Formula  Symmetry  Case  Theory  Remark  Result  experiment
Ta$_{2}$MoSi$_{6}$  C222  -  GGA-PBEsol  -  computed electronic band gap 0.0 eV  -
NiZnAl4  I422  -  DFT-LDA  -  electronic DOS in a window of about ±0.4 eV centered on the Fermi energy 0.371 states/eV per atom  -
MnFeTe$_{2}$  P-3m1  (10-10) surface, film 3.5 angstroms in thickness  DFT-LDA  doubtful: it includes the strain energy of another functional's geometry  γ$_{surf}$ 0.9 J/m2  -
NbC (niobium monocarbide)  I4/mmm  neutral C vacancy, biaxially strained by +1.6% in the (001) plane, cell of 32 atoms  GGA-PBEsol  -  average displacement of first-nearest-neighbor atoms away from the defect site 0.129 Å; largest atomic shift in the host crystal 0.141 Å  -
ordered BeGeAs$_{0.5}$P$_{1.5}$  Pm  -  GGA-PBE  -  D$_{calc}$ 3.710 g/cm³; mean NN distance 2.246 Å; cell length a 6.479 Å; unit-cell edge length b 3.741 Å; lattice constant c 6.485 Å; lattice angle β of the conventional cell 109.5 °  -
cinnabar (mercury sulfide)  P3$_{2}$21  (10-10) surface, film 8.3 angstroms in thickness  HSE  -  CBM depth below vacuum 4.3 eV  -
3R-tungsten disulfide  R3m  atomically thin sheet, 2-layer slab  PBE+D3(BJ)  doubtful  valence band maximum below the vacuum level 5.2 eV  WS2 (R3m): ionisation energy 5.74 eV (film, 1 layer)
BiSbSTe$_{2}$  R3m  atomically thin sheet, 1-layer  PBE+D3(BJ)  doubtful  valence band maximum below the vacuum level 6.0 eV  -
ordered PTa$_{0.5}$Nb$_{0.5}$O$_{4}$  Immm  -  HSE  doubtful: it includes the strain energy of another functional's geometry  excess enthalpy over a mechanical mixture of Cmmm PTaO$_{4}$ and Cmmm PNbO$_{4}$ -6.019 meV/atom  -
TaMoS$_{3}$Se  P3m1  neutral Ta vacancy, 24-atom supercell, referenced to the pure elements  r²SCAN+D3(BJ)  -  defect formation enthalpy ΔH$_{f}$ 4.3 eV  -
NaBiS2  Fdd2  (100) surface, 10.2 Å film  GGA-PBE  -  valence band maximum below the vacuum level 4.9 eV  -
MoVS$_{3}$Se  P3m1  Sb on the Se site, 1 in every 4 substituted  PBE+D3(BJ)  -  energy of substitution 1.8 eV  -
Ga$_{2}$S$_{2}$Te  I4$_{1}$md  neutral Li at an interstitial site, 30-atom supercell, referenced to the pure elements  GGA-PBEsol  doubtful: it includes the strain energy of another functional's geometry  defect formation enthalpy ΔH$_{f}$ -0.5 eV  -
BaTiTe3  P63/mmc  -  r²SCAN  -  cell length a 7.688 Å; lattice constant c 6.370 Å; D$_{calc}$ 5.786 g/cm³; mean NN distance 2.990 Å; mean interatomic distance between barium and its 12 nearest neighbouring atoms 3.847 Å  -
3R-tantalum disulfide  -  -  r²SCAN+D3(BJ)  -  cell length a 3.321 Å; lattice constant c 18.30 Å; D$_{calc}$ 6.984 g/cm³; mean NN distance 2.466 Å; mean interlayer spacing ⟨d⟩ 6.101 Å  a = 3.32, c = 17.94 Å (3-layer polytype, powder X-ray diffraction); TaS2 (hexagonal): density 6.86 g/cm³ (298 K)
ordered In$_{0.5}$Ga$_{0.5}$Sb  P3m1  (11-20) surface, film 4.5 angstroms in thickness  PET-OMat-S (machine-learned potential)  -  γ$_{surf}$ 0.3 J/m2  -